Calculated properties

crystal & space group & system & method & remark & result & experimental value \\
\hline
MnRu$_2$In$_3$ & P4/mmm & - & PET-OMat-S (machine-learned potential) & without LO-TO splitting & highest-frequency Γ mode without LO–TO splitting 194 cm^-1 & - \\
VSn & P6/mmm & - & r2SCAN & - & computed band gap E$_g$ 0.00 eV & - \\
ordered Mg$_3$Ga$_{0.5}$Al$_{0.5}$ & P4/mmm & - & PBEsol+D3(BJ) & - & electronic density of states near the Fermi level (within about 0.2 eV) 0.391 states/eV per atom & - \\
MnB2 & P6/mmm & +2.4% uniaxial strain along [0001], other dimensions held & PBEsol+DMFT & - & largest screened d-shell local moment in the paramagnetic phase 1.655 μB; largest instantaneous d-shell magnetic moment 2.390 μB & - \\
HfZrO$_2$Se$_2$ & Pmm2 & - & HSE06@PBE & - & computed band gap E$_g$ 1.82 eV & - \\
Mo$_3$CrN$_4$ & R$\bar{3}$m & - & SevenNet-l3i5 (machine-learned potential) & - & mean atomic volume 10.0 Å³ per atom & - \\
MgZn3Se3Te & P3m1 & - & PET-OMAD-S+D3(BJ) (machine-learned potential) & without LO-TO splitting & highest-frequency Γ mode without LO–TO splitting 314 cm^-1 & - \\
KLiZnS$_2$ & I$\bar{4}$m2 & cell parameters taken from RbLiZnS$_2$ & HSE06 & - & computed band gap E$_g$ 3.49 eV & - \\
Zr$_4$CoPt$_3$Ge$_4$ & Pm & - & LDA & - & computed band gap E$_g$ 0.00 eV & - \\
C4H2N2Te4 & P21/c & at 4.5 GPa & HSE06 & - & computed band gap E$_g$ 0.00 eV & - \\
ilmenite-type LiNbO3 & R-3 & +2.25% uniaxial strain along [1-100] & vdW-DF-cx & doubtful & directionally averaged hole effective mass (harmonic mean) 1.843 m₀ & - \\
TaPt2S4Te2 & C2/m & +1.5% biaxial strain in the (001) plane & HSE06 & doubtful: the run may have ended in a false, metastable or unconverged electronic or spin state & electronic density of states near the Fermi level (within about 0.2 eV) 0.276 states/eV per atom & - \\
C$_4$H$_7$I$_2$NTe$_2$ & Cc & uniaxial strain ε = +3.6% along [001] & HSE06 & - & computed minimum direct band gap 2.809 eV; E$_{strain}$ 0.409 meV per atom; uniaxial stress (tension positive) 0.179 GPa & - \\
PbZrO$_3$ & R$\bar{3}$c & - & HSE06 & - & mean atomic volume 14.1 Å³ per atom & PbZrO3 (Pbam): volume = 14.25 Å³/atom (300 K, diffraction) \\
Sc$_2$Se$_3$ & Fddd & +1% isotropic strain within the (001) plane & HSE06 & - & computed minimum direct band gap 1.505 eV; E$_{strain}$ 1.476 meV per atom; half-trace of the in-plane stress tensor (compression negative) 1.038 GPa & unstrained Sc2Se3 (Fddd): band gap = 2.13 eV \\
BiFeO$_3$ & P4mm & uniaxial strain ε = +1.5% along [100] & r²SCAN+rVV10 & - & largest local magnetic moment (spin contribution) 3.938 μB; E$_{strain}$ 1.322 meV per atom; uniaxial stress (tension positive) 2.281 GPa & unstrained BiFeO3 (perovskite, R3c): ordered moment = 3.7 μB (for Fe, neutron diffraction) \\
ferroelectric LiTaO3 & R3c & - & PBEsol & without LO-TO splitting & highest-frequency Γ mode without LO–TO splitting 906 cm^-1 & - \\
In$_2$Al$_2$NAs$_3$ & Amm2 & under +2.25% shear between [100] and [001] & r2SCAN & - & mean NN distance 2.260 Å; min. As–1NN distance 2.443 Å; distance from arsenic to the furthest atom in its first coordination sphere 2.669 Å & - \\
ordered GaTe$_{0.5}$S$_{0.5}$ & P$\bar{3}$m1 & uniaxial strain ε = +1.6% along [1$\bar{1}$00] & r²SCAN+D3(BJ) & - & computed band gap E$_g$ 0.20 eV & - \\
Mg$_2$Cd$_4$Se$_2$S$_3$Te & Cm & under +1.8% shear between [100] and [010] & PBEsol & - & effective mass of electrons 0.12 m₀ & - \\
BiSeI & P2$_1$/m & -0.5% isotropic strain within the (100) plane & HSE06+D3(BJ) & - & computed band gap E$_g$ 1.93 eV & unstrained BiSeI (Pnma): optical gap = 1.28 eV (optical absorption) \\
AlB2-type TiB$_2$ & - & - & PBEsol & - & mean atomic volume 8.4 Å³ per atom & volume = 8.59 Å³/atom (diffraction) \\
AuAl$_3$In$_2$Se$_8$ & P$\bar{4}$ & - & PET-OMat-S (machine-learned potential) & - & wavenumber of the lowest-lying optical phonon at the Brillouin zone centre (negative if imaginary) 20.72 cm^-1 & - \\
LiAgB2S4 & I-4 & - & HSE06 & - & effective mass of electrons 0.42 m₀ & - \\